{"formula": "VPt₂Se₄Te₂", "sg": "C2/m, No. 12", "xc": "rVV10", "calculated energy gap [eV]": 0.00}
{"formula": "zinc-blende BAs", "case": "+1% biaxial strain parallel to (110)", "xc": "GFN1-xTB (tight binding)", "remark": "without LO-TO splitting", "top zone-centre optical mode [cm^-1]": 695, "lab value": "unstrained BAs (zinc blende, F-43m): highest zone-centre phonon 697.7 cm⁻¹ (single crystal, Raman spectroscopy)"}
{"formula": "VAs₂", "sg": "P6₄22, No. 181", "xc": "DFT-PBEsol", "remark": "without LO-TO splitting", "top zone-centre optical mode [cm^-1]": 217}
{"formula": "Zn2SiO4-III", "sg": "Pnma", "case": "+1% biaxial strain in the (010) plane, other dimensions held", "xc": "DFT-PBEsol", "lowest optical phonon frequency at Γ (imaginary shown as negative) [cm^-1]": 66.40, "average high-frequency dielectric constant": 3.224, "polarization-averaged long-wavelength refractive index": 1.796, "lab value": "unstrained Zn2SiO4 (willemite, R-3): refractive index 1.691 (at 589 nm)"}
{"formula": "ScGe2", "sg": "Cmcm", "case": "+2.4% uniaxial strain along [001]", "xc": "LDA (VWN)", "DOS within ~0.2 eV of E_F [states/eV per atom]": 0.407}
{"formula": "CsRb₂LuI₆", "sg": "R3, No. 146", "xc": "r2SCAN+D3(BJ)", "remark": "doubtful", "harmonic mean of the directional hole effective masses [m_e]": 5.523}
{"formula": "TaPd₅", "sg": "Cmmm, No. 65", "case": "+1.6% biaxial strain parallel to (010)", "xc": "DFT-PBEsol", "volume per atom [Å³ per atom]": 15.0}
{"formula": "In₃Al₂P₄Sb", "sg": "Imm2, No. 44", "case": "in the unit cell of In₃Al₂P₄As", "xc": "HLE16", "calculated minimum direct band gap [eV]": 1.204}
{"formula": "Nb₄Au₃", "sg": "P6/mmm, No. 191", "xc": "AM05", "remark": "doubtful", "DOS within ~0.2 eV of E_F [states/eV per atom]": 0.984}
{"formula": "Ba₂Y₂LiAg₃", "sg": "I4mm, No. 107", "xc": "DFT (LDA)", "volume per atom [Å³ per atom]": 26.1}
{"formula": "MnCo2Sn", "sg": "Fm-3m", "case": "+1.12% shear strain between [110] and [001]", "xc": "PBEsol+SOC", "calculated energy gap [eV]": 0.00}
{"formula": "TaTi₂C₂N", "sg": "P3m1, No. 156", "xc": "MACE-MPA-0 (machine-learned potential)", "remark": "without LO-TO splitting", "top zone-centre optical mode [cm^-1]": 653}
{"formula": "WNi6Zn", "sg": "P4/mmm", "case": "+2% biaxial strain in the (001) plane", "xc": "DFT (LDA)", "DOS within ~0.2 eV of E_F [states/eV per atom]": 0.319, "ΔE vs. the undeformed cell [meV atom⁻¹]": 8.126, "average of the two in-plane principal stresses (tension taken as positive) [GPa]": 5.717}
{"formula": "SrHfSe₃", "sg": "P-1, No. 2", "xc": "PET-MAD-S 1.6 (machine-learned potential)", "lowest optical phonon frequency at Γ (imaginary shown as negative) [cm^-1]": 39.78}
{"formula": "LaPdBi₂", "sg": "P4/nmm, No. 129", "xc": "DFT-PBEsol", "ΔE_f [eV atom⁻¹]": -0.75}
{"formula": "AlN", "sg": "P4₂/mnm, No. 136", "xc": "DFT (r2SCAN)", "Debye temperature from elastic constants [K]": 878.4, "lab value": "AlN (wurtzite, P63mc): Debye temperature 1150 K"}
{"formula": "In4TeSe2S", "sg": "Cm", "xc": "r2SCAN+D3(BJ)", "volume per atom [Å³ per atom]": 30.5}
{"formula": "ordered In₀.₅Ga₀.₅Bi", "sg": "P3m1, No. 156", "xc": "DFT (r2SCAN)", "ΔE_f [eV atom⁻¹]": -0.02}
{"formula": "ordered Sc₀.₅Al₀.₅N", "sg": "I4₁/amd, No. 141", "case": "at 8 gigapascals", "xc": "PET-OMat-S (machine-learned potential)", "volume per atom [Å³ per atom]": 9.8}
{"formula": "Ga₄AlAs₂Sb₃", "sg": "Imm2, No. 44", "xc": "DFT-PBEsol", "remark": "doubtful: the gap is so narrow that the bands may be crossed or inverted", "calculated energy gap [eV]": 0.05}
{"formula": "Ir₇In", "sg": "Fm-3m, No. 225", "xc": "PET-MAD-S 1.6 (machine-learned potential)", "isotropic aggregate V_P [km s⁻¹]": 4.816, "polycrystalline transverse sound velocity [km s⁻¹]": 2.754, "Debye temperature from elastic constants [K]": 371.9}
{"formula": "wurtzite ZnSe", "sg": "P63mc", "case": "at 4 GPa", "xc": "DFT-PBEsol", "C33 [GPa]": 145.1, "C44 [GPa]": 22.39, "ν_H": 0.350, "isotropic aggregate V_P [km s⁻¹]": 4.587, "polycrystalline transverse sound velocity [km s⁻¹]": 2.201, "Debye temperature from elastic constants [K]": 266.1, "lab value": "ZnSe (F-43m) at ambient pressure: Poisson's ratio 0.28 (polycrystal, CVD), longitudinal speed of sound 4.27 km/s (298 K), transverse speed of sound 2.46 km/s; ZnSe (sphalerite, F-43m) at ambient pressure: Debye temperature 278 K (0 K)"}
{"formula": "NiAg₈", "sg": "I4/mmm, No. 139", "xc": "MACE-MPA-0 (machine-learned potential)", "volume per atom [Å³ per atom]": 17.2}
{"formula": "Sc₂HfN", "sg": "Immm, No. 71", "xc": "optB88-vdW", "DOS within ~0.2 eV of E_F [states/eV per atom]": 0.835, "⟨v_F⟩ [10⁵ m/s]": 2.708}